Crystal; Symmetry; Case; lab value; Theory; Calculated energy band gap [eV]
Ga2S2Se; Imm2; (1 0 0) surface, film thickness 3.7 Å; -; HSE06@PBE; 3.46
ordered GaP0.5As0.5; C2/m; (0 0 1) surface, film thickness 6.7 Å; bulk GaP0.5As0.5 (alloy, F-43m): band gap 2.0 eV (300 K); HSE06@PBE; 1.16
Sn2TiSiO8; Pm; -; -; HSE06; 3.11
tetragonal AgGaS2; -; (1 1 0) surface, film thickness 6.1 Å; bulk AgGaS2 (I-42d): band gap 2.7 eV (300 K, thermal gap); PBE0@PBE; 3.77
Mo3WSe12; P4; -; -; PBE+D3(BJ); 0.23
GaAl2Sb3; P3m1; -; -; HSE06@PBE; 0.96
ordered Sn0.5Si0.5O2; C2221; -; -; PBEsol; 3.02
B1 LaP; -; -; -; PBEsol; 0.00
HfRh3; Pm-3m; -; band gap 0 eV (Cu3Au type, a metal, no gap); r²SCAN; 0.00
Ti2NbN3; Immm; (0 1 0) surface, film thickness 6.5 Å; -; RPBE; 0.00
α-CsPbI3; Pm-3m; -; -; HSEsol; 1.83
HfLiGa; P-6m2; (11-20) surface, film thickness 8.8 Å; -; PBEsol; 0.00
Cd3HgCl5Br3; Cm; isolated sheet, 2 layers thick; -; HSE06@PBE; 3.71
epsilon-MoO3; -; isolated sheet, number of layers: 1; bulk MoO3 (orthorhombic alpha-MoO3, Pnma): band gap 3.2 eV; HSE06@PBE; 3.23
fluorite-type MgF2; Fm-3m; -; MgF2 (P42/mnm): band gap 12.4 eV (reflectance); HSE06@PBE; 8.59
OsRuAl4; C2/m; (1 1 0) surface, film thickness 5.9 Å; -; HSE06; 0.00
Zr4CrN5; Immm; (010) surface, 4.5 Å film; -; HSE06; 0.00
TaTiPN; I-4m2; -; -; LDA; 0.00
ScInS3; Cm; -; -; HSE06; 2.04
Fe2PBr; P4mm; isolated sheet, number of layers: 1; -; PBE+D3(BJ); 0.00
Be2Zn4Te2SSe3; Cm; -; -; HSE06@PBE; 1.91
Pt; -; (1 1 0) surface, film thickness 9.8 Å; bulk Pt (Fm-3m): band gap 0 eV (a metal, no gap); PBE; 0.00
ZrBe5; R32; -; -; PW91; 0.00
NiCu2Al3; P-3m1; (10-10) surface, 3.6 Å film; -; optB86b-vdW; 0.00
2H-SnS2; -; -; band gap 2.28 eV (single crystal, XPS and inverse photoemission); HSE06; 2.35
MoSi; P213; (0 0 1) surface, film thickness 9.8 Å; -; r²SCAN; 0.00
hexagonal LaCl3; P63/m; -; band gap 7.0 eV; r²SCAN; 4.44
Hf2ZrC2N; P2/m; -; -; PBE; 0.00
Si3N4; -; thin film exposing the (0001) face, ~7 Å thick, outermost N replaced by P; -; HSE06@PBE; 2.78
BiSbSe3; R3m; isolated sheet, number of layers: 1; -; HSE06@PBE; 1.21
ordered Nb0.75Ta0.25Al2; Cm; -; -; PBE; 0.00
BN; P-6m2; isolated sheet, 2 layers thick; BN (P-6m2): optical gap 6.1 eV (film, 1 layer, 10 K, deep-UV reflectance and photoluminescence); HSE06@PBE; 5.72